Calculated properties

When the rubidium zinc phosphide RbZnP (P4/nmm) is calculated with rSCAN (remark: doubtful: it includes the strain energy of another functional's geometry), the formation energy from the elements is -0.48 eV atom⁻¹. When the barium aluminum bismuth oxide Ba2AlBiO6 (Fm-3m) is calculated with vdW-DF2, the formation energy from the elements is -2.52 eV atom⁻¹. When La2Co4Ge3As (Amm2) is calculated with MACE-MPA-0 (machine-learned potential), the formation energy from the elements is -0.65 eV atom⁻¹. When beta-GaN is calculated with DFT-r2SCAN, the formation energy from the elements is -0.65 eV atom⁻¹. Experimentally, GaN (P63mc) has a formation enthalpy of -100 kJ/mol, or -0.54 eV/atom. We ran DFT-r2SCAN on K2S4SiZn (I-4) and found that its formation energy from the elements is -1.20 eV atom⁻¹. We ran DFT-PBEsol on the scandium gallium aluminum nitride Sc4GaAl3N8 (R3m) and found that its formation energy from the elements is -1.50 eV atom⁻¹. When the calcium ruthenium sulfide CaRu2S6 (P-31m) is calculated with DFT-HSE06, the formation energy from the elements is -0.70 eV atom⁻¹. We ran DFT-r2SCAN on the scandium nickel rhodium silicide ScNiRhSi2 (I-4m2) and found that its formation energy from the elements is -0.93 eV atom⁻¹. We ran r²SCAN+SOC on PdAuAgIn (I-4m2) and found that its formation energy from the elements is -0.29 eV atom⁻¹. We ran DFT-PBEsol on the calcium tin sulfide CaSn2S3 (I4/mmm) and found that its formation energy from the elements is -1.04 eV atom⁻¹. When the magnesium beryllium selenide MgBeSe2 (Cm) is calculated with DFT-PBEsol, the formation energy from the elements is -0.96 eV atom⁻¹. We ran DFT-r2SCAN on the scandium indium aluminum nitride ScInAlN3 (P-3m1) and found that its formation energy from the elements is -1.08 eV atom⁻¹. We ran rVV10 on OSSb2Se (C2/m) and found that its formation energy from the elements is -0.68 eV atom⁻¹. When the indium gallium arsenide In3GaAs4 (Pmm2) is calculated with DFT (LDA) (remark: doubtful: it includes the strain energy of another functional's geometry), the formation energy from the elements is -0.21 eV atom⁻¹. When B3CV6 (Amm2) is calculated with DFT-PBEsol, the formation energy from the elements is -0.73 eV atom⁻¹. We ran PET-MAD-S 1.6 (machine-learned potential) on the beryllium mercury telluride BeHg3Te4 (P-4m2) and found that its formation energy from the elements is -0.24 eV atom⁻¹. When As5Ga6P (P-4m2) is calculated with DFT-PBEsol, the formation energy from the elements is -0.33 eV atom⁻¹. We ran AM05 on the Ag-Li compound Ag9Li (P4/mmm) (remark: doubtful: it includes the strain energy of another functional's geometry) and found that its formation energy from the elements is -0.02 eV atom⁻¹. We ran N12 on Zn4Se2STe (Cm) and found that its formation energy from the elements is -0.57 eV atom⁻¹. We ran r²SCAN+SOC on CNRuTi3 (Imm2) (remark: doubtful: it includes the strain energy of another functional's geometry) and found that its formation energy from the elements is -0.84 eV atom⁻¹. We ran DFT-PBEsol on N2SeSnV4 (P-6m2) and found that its formation energy from the elements is -0.81 eV atom⁻¹. When C2N2TaTi3 (P-6m2) is calculated with PET-OMat-S (machine-learned potential), the formation energy from the elements is -1.13 eV atom⁻¹. When the indium thallium aluminum arsenide In3Tl3AlAs7 (R3m) is calculated with BEEF-vdW (remark: doubtful: it includes the strain energy of another functional's geometry), the formation energy from the elements is -0.04 eV atom⁻¹. When the titanium vanadium nitride TiVN (P4/mmm) is calculated with SCAN+rVV10, the formation energy from the elements is -1.26 eV atom⁻¹. When C3Si7 (I-4m2) is calculated with DFT-PBEsol, the formation energy from the elements is 0.74 eV atom⁻¹. We ran MS2 on the sodium iridium telluride NaIrTe2 (P-3m1) and found that its formation energy from the elements is -0.53 eV atom⁻¹. We ran AM05 on Ti4CoCuAl4 (Amm2) (remark: doubtful: it includes the strain energy of another functional's geometry) and found that its formation energy from the elements is -0.39 eV atom⁻¹. We ran DFT-r2SCAN on CdIn3Ga8 (P-4m2) and found that its formation energy from the elements is 0.14 eV atom⁻¹. When Al2Cu2NbPd2Ti (P-4m2) is calculated with WC (remark: doubtful: it includes the strain energy of another functional's geometry), the formation energy from the elements is -0.45 eV atom⁻¹. We ran MS-PBEl on the Ta-Rh compound Ta4Rh3 (P6/mmm) and found that its formation energy from the elements is -0.42 eV atom⁻¹. When the potassium aluminum oxide KAlO2 (P6_3/mmc) is calculated with DFT (LDA), the formation energy from the elements is -2.74 eV atom⁻¹. When KAlO2 (Pbca) is measured, the formation enthalpy is -1141 kJ/mol (298 K). When S3Sb2 (P2_1/m) is calculated with DFT (LDA), the formation energy from the elements is -0.27 eV atom⁻¹. Measurements on S3Sb2 (amorphous, orange) find a formation enthalpy of -147.3 kJ/mol (298 K).